Calculated properties

Sc2TiAlN (P4/mmm) by DFT (r2SCAN) => resistivity from phonons at 300 K (in the basal plane) 34.55 μΩ cm, resistivity from phonons at 300 K (along c) 36.30 μΩ cm, electron-phonon coupling constant λ 0.411, electrons' mean free path at 300 K 4.047 nm
WMoRhAl9 (P312) by MS0 => density of states within about 0.4 eV of the Fermi level 0.314 states/eV per atom
ScCdAu4 (F-43m) by DFT-PBEsol => density of states within about 0.2 eV of the Fermi level 0.602 states/eV per atom, shear modulus (Hill average) 29.48 GPa, Young's modulus (Hill average) 82.40 GPa, elastic constant C11 155.3 GPa, elastic constant C12 123.8 GPa, elastic constant C44 44.75 GPa
cubic aluminum tantalate (#216), same cell size and shape as GaTaO4 by DFT (r2SCAN) => static permittivity 3.6
Ga2Al2As3Sb (Cmm2) by DFT-PBEsol => energy of formation -0.28 eV/atom
orthorhombic Ga1 N5 Sc2 Y2 (#71) by PET-OMat-S (machine-learned potential) (remark: without LO-TO splitting) => top optical phonon 626 cm-1
orthorhombic Al1 As6 Ga2 In3 (#21) by DFT (r2SCAN) => lattice constant a 5.874 Å, lattice constant b 17.62 Å, lattice constant c 5.917 Å, density 5.209 g/cm³, mean distance to the nearest neighbour 2.516 Å
orthorhombic Al3 Ce1 Cu1 (#42) by hybrid DFT (HSE06) (remark: doubtful) => volume 19.3 Å³/atom
rhombohedral Al4 Cd1 Sb4 Te1 (#160) by mBEEF => computed band gap 1.68 eV
tetragonal O2 Sb1 Y2 (#139) by DFT (r2SCAN) (remark: without LO-TO splitting) => top optical phonon 546 cm-1
tetragonal Ge4 Hf1 Ni2 Ti1 (#99), at p = 10 GPa by DFT-PBEsol => lowest optical phonon at the zone centre (negative if imaginary) 106.2 cm⁻¹
orthorhombic Al1 In1 Mg1 S4 (#16) by AM05 => hole mass (harmonic mean over directions) 1.339 m_e
cubic zirconium trialuminide (#221), at p = 12 GPa by hybrid DFT (HSE06) => volume 15.6 Å³/atom; vs lab value: ZrAl3 (I4/mmm) at ambient pressure: volume = 17.26 Å³/atom (diffraction)
monoclinic Lu2 O5 Zr1 (#15) by hybrid DFT (HSE06) (remark: without LO-TO splitting) => top optical phonon 713 cm-1
Mg2SnSiAs4 (I-4) by DFT (r2SCAN) (remark: without LO-TO splitting) => top optical phonon 379 cm-1
orthorhombic Bi1 Cu1 O4 (#65), +1% isotropic strain within the (001) plane by DFT (r2SCAN) => volume 11.8 Å³/atom
tetragonal Ca1 Ga4 Ti2 (#139) by DFT-PBEsol => computed band gap 0.00 eV
cubic Cl6 Fr2 Mn1 (#225) by r2SCAN+SOC (remark: doubtful) => hole mass (harmonic mean over directions) 3.411 m_e
orthorhombic Nb1 Si4 Ti2 W1 (#25) by PET-MAD-S 1.6 (machine-learned potential) => energy of formation -0.30 eV/atom
monoclinic Hf1 Mg1 O5 Si1 (#9) by DFT (r2SCAN) (remark: without LO-TO splitting) => top optical phonon 997 cm-1
tetragonal Ge1 Nb2 Si1 Ti2 (#99) by DFT (r2SCAN) => density of states within about 0.2 eV of the Fermi level 0.602 states/eV per atom
rhombohedral divanadium carbide (#166) by DFT (LDA) => lowest optical phonon at the zone centre (negative if imaginary) 257.0 cm⁻¹
Ti6Nb3NiPd2 (Cmmm) by DFT (r2SCAN) => computed band gap 0.00 eV
tetragonal C1 In2 Mg6 (#123) by DFT-PBEsol => volume 19.7 Å³/atom
CdZnGeO4 (Imma), on the lattice of CdZnSnO4 by revM11 => computed smallest direct gap 7.353 eV
rhombohedral As1 B5 P3 Sb1 (#160) by hybrid DFT (HSE06) => computed band gap 0.79 eV
orthorhombic Ni6 Ti1 V1 (#65) by HISS => computed band gap 0.00 eV
monoclinic Lu1 O6 Sr2 W1 (#12) by HSE12 (remark: without LO-TO splitting) => top optical phonon 837 cm-1
rhombohedral Br6 Cd1 Si1 (#148) by DFT-PBEsol => mean electron mass 0.28 m_e
Nb2AgC (P63/mmc) by hybrid DFT (HSE06) => lowest optical phonon at the zone centre (negative if imaginary) 34.67 cm⁻¹
tetragonal Cu1 Ga2 Li1 Se4 (#121) by DFT (r2SCAN) => volume 22.3 Å³/atom
hexagonal B6 Hf2 Mg1 (#191) by DFT (r2SCAN) => density of states within about 0.2 eV of the Fermi level 0.154 states/eV per atom